With DFT (PBEsol), we obtain for a thin (100)-oriented layer of BaMnFeP2 (about 8 Å thick) a lattice constant a of 3.791 Å, a lattice constant b of 12.14 Å, a mean distance to the nearest neighbour of 2.398 Å and a height between the outermost atoms of 6.040 Å. Calculations on a lead atom occupying a tin lattice site (5-fold site) in monoclinic Sr4Sn4O11 in Pm, no. 6 (25% Pb) with HSE06 hybrid DFT yield a lattice constant a of 5.838 Å, a lattice constant b of 7.993 Å, a lattice constant c of 5.892 Å, a mean distance from the doped site to its 5 nearest neighbours of 2.285 Å and a change in volume per atom of 3.995 %. Calculations on tetragonal BaRuIrAs2 in I-4m2, no. 119 with r2SCAN meta-GGA yield a lattice constant a of 4.118 Å, a lattice constant c of 12.73 Å, a density of 8.931 g/cm³, a mean distance to the nearest neighbour of 2.641 Å and a mean distance from Ru to its 4 nearest neighbours of 2.434 Å. With r2SCAN meta-GGA, we obtain for orthorhombic PdAu4Al in Amm2, no. 38 a lattice constant a of 4.106 Å, a lattice constant b of 4.022 Å and a lattice constant c of 11.98 Å. Calculations on monoclinic Cs2Cu2CrTe4 in C2/m, no. 12 with r2SCAN meta-GGA yield a lattice constant a of 15.81 Å, a lattice constant b of 4.149 Å, a lattice constant c of 8.835 Å, a density of 5.769 g/cm³, a mean distance to the nearest neighbour of 2.907 Å and a β of the conventional cell of 108.4 °. With r2SCAN meta-GGA, we obtain for a lithium atom occupying an indium lattice site in cubic Pd3In in Pm-3m, no. 221 (1 in 8) a lattice constant a of 3.990 Å, a mean distance from the doped site to its 12 nearest neighbours of 2.803 Å and a change in volume per atom of -1.097 %. Calculations on monoclinic Cd3AsI3 in Pm, no. 6 with r2SCAN meta-GGA yield a lattice constant a of 7.461 Å, a lattice constant b of 4.561 Å and a lattice constant c of 7.839 Å. With DFT (PBEsol), we obtain for tetragonal MoNiCuAl in P4mm, no. 99 a lattice constant a of 2.706 Å and a lattice constant c of 6.872 Å. Calculations on monoclinic ZrICl in Cm, no. 8 with r²SCAN+D3(BJ) yield a lattice constant a of 14.93 Å, a lattice constant b of 3.570 Å, a lattice constant c of 6.450 Å, a density of 4.913 g/cm³, a mean distance to the nearest neighbour of 2.727 Å and a mean distance from Cl to its 3 nearest neighbours of 2.659 Å. With r2SCAN meta-GGA, we obtain for monoclinic Sc6Zr2O in C2/m, no. 12 a lattice constant a of 11.74 Å, a lattice constant b of 3.219 Å, a lattice constant c of 10.15 Å, a density of 4.053 g/cm³, a mean distance to the nearest neighbour of 2.575 Å and a β of the conventional cell of 90.40 °. Calculations on monoclinic TaW2MoSi8 in C2/m, no. 12 with r2SCAN meta-GGA yield a lattice constant a of 9.110 Å, a lattice constant b of 9.116 Å and a lattice constant c of 4.554 Å. Calculations on Pb6S2Se3Te in P-3m1 with r2SCAN meta-GGA yield a lattice constant a of 4.362 Å and a lattice constant c of 21.37 Å. With r2SCAN meta-GGA, we obtain for an indium atom occupying a magnesium lattice site in B1 magnesium selenide (1 in 27) a lattice constant a of 5.492 Å, a mean distance from the doped site to its 6 nearest neighbours of 2.820 Å and a change in volume per atom of 1.026 %. Calculations on monoclinic Y3Zn2Ga4 in C2/m, no. 12 with r2SCAN meta-GGA yield a lattice constant a of 10.62 Å, a lattice constant b of 4.311 Å and a lattice constant c of 8.359 Å. When YFe2Ge2 (I4/mmm) is measured, a = 3.966, c = 10.43 Å (polycrystal, powder X-ray diffraction). Calculations on tetragonal YFe2Ge2 in I4/mmm, no. 139 with DFT (PBEsol) yield a lattice constant a of 3.945 Å and a lattice constant c of 9.940 Å. Calculations on trigonal Hf6CN2 in P-31m, no. 162 with r2SCAN meta-GGA yield a lattice constant a of 5.610 Å, a lattice constant c of 5.211 Å, a density of 12.99 g/cm³, a mean distance to the nearest neighbour of 2.261 Å and a shortest distance between two atoms of 2.260 Å. Calculations on FrNa2SbS4 in I-42m with r2SCAN meta-GGA yield a lattice constant a of 7.376 Å and a lattice constant c of 9.082 Å. With r2SCAN meta-GGA, we obtain for rhombohedral MgGeSn2O6 in R3, no. 146 a lattice constant a of 5.392 Å and a lattice constant c of 14.60 Å. Calculations on orthorhombic NbW3S6Se2 in Imm2, no. 44 with r²SCAN+D3(BJ) yield a lattice constant a of 3.245 Å, a lattice constant b of 24.88 Å and a lattice constant c of 5.615 Å. With HSE06 hybrid DFT, we obtain for a cadmium atom occupying a zinc lattice site in monoclinic Zn2Si3O8 in C2/m, no. 12 (1 in 6) a lattice constant a of 12.42 Å, a lattice constant b of 2.758 Å, a lattice constant c of 9.255 Å, a mean distance from the doped site to its 4 nearest neighbours of 2.082 Å and a change in volume per atom of 1.665 %. With HSE06 hybrid DFT, we obtain for a selenium atom occupying a chlorine lattice site (site 1 of 2) in tetragonal Cs2NbOCl5 in I4mm, no. 107 (1 in 20) a lattice constant a of 7.335 Å, a lattice constant c of 10.92 Å, a mean distance from the doped site to its nearest neighbour of 2.769 Å and a change in volume per atom of 2.013 %. With HSE06 hybrid DFT, we obtain for Cd3SeTe2 in P2 a lattice constant a of 6.428 Å, a lattice constant b of 19.26 Å and a lattice constant c of 6.422 Å. With r2SCAN meta-GGA, we obtain for a platinum atom occupying a nickel lattice site (11-fold site) in tetragonal MnNi5P in P4/mmm, no. 123 (1 in 20) a lattice constant a of 3.589 Å, a lattice constant c of 6.290 Å, a mean distance from the doped site to its 2 nearest neighbours of 2.331 Å and a change in volume per atom of 1.962 %. With r²SCAN+D3(BJ), we obtain for a bismuth atom occupying a tellurium lattice site in 1T-niobium ditelluride (5.56% Bi) (remark: doubtful: the cells may differ in a second way, such as a distortion that only some of them made, so their differences needn't come from the stated change) a lattice constant a of 3.682 Å, a lattice constant c of 6.816 Å, a mean distance from the doped site to its 3 nearest neighbours of 2.941 Å and a change in volume per atom of -0.964 %. Calculations on Pb substituting for Ni in LaNiO3 in R-3c (1 in 8) with r2SCAN meta-GGA yield a lattice constant a of 5.516 Å, a lattice constant c of 13.26 Å, a mean distance from the doped site to its 6 nearest neighbours of 2.118 Å and a change in volume per atom of 4.679 %. Calculations on In substituting for Tl in LiTlZnSe2 in P3m1 (11.1% In) with r²SCAN+rVV10 yield a lattice constant a of 4.134 Å, a lattice constant c of 7.924 Å, a mean distance from the doped site to its 9 nearest neighbours of 3.397 Å and a change in volume per atom of 0.020 %. With r2SCAN meta-GGA, we obtain for monoclinic Pd2Au5Ag2 in C2/m, no. 12 a lattice constant a of 9.045 Å, a lattice constant b of 4.107 Å, a lattice constant c of 8.590 Å, a density of 15.46 g/cm³, a mean distance to the nearest neighbour of 2.832 Å and a β of the conventional cell of 108.0 °. Calculations on a hydrogen atom occupying an oxygen lattice site (site 2 of 2) in rhombohedral ScInO3 in R3, no. 146 (1 in 24) with r2SCAN meta-GGA yield a lattice constant a of 5.464 Å, a lattice constant c of 14.93 Å, a mean distance from the doped site to its 4 nearest neighbours of 2.222 Å and a change in volume per atom of 0.003 %. With DFT (PBEsol), we obtain for a manganese atom occupying a hafnium lattice site in rocksalt hafnium nitride in Fm-3m, no. 225 (6.25% Mn) a lattice constant a of 4.494 Å, a mean distance from the doped site to its 6 nearest neighbours of 2.259 Å and a change in volume per atom of -0.507 %. Calculations on rhombohedral La6IrCoPt2 in R3, no. 146 with r2SCAN meta-GGA yield a lattice constant a of 7.277 Å and a lattice constant c of 19.95 Å. Calculations on O substituting for N in CrWCN in P3m1 (1 in 9) with r2SCAN meta-GGA (remark: doubtful: the cells may be in different spin or electronic states, so their differences needn't come from the stated change) yield a lattice constant a of 2.849 Å, a lattice constant c of 5.463 Å, a mean distance from the doped site to its 6 nearest neighbours of 2.245 Å and a change in volume per atom of 3.495 %. With DFT (PBEsol), we obtain for NiAl2O4 in I41/amd a lattice constant a of 5.705 Å and a lattice constant c of 8.070 Å.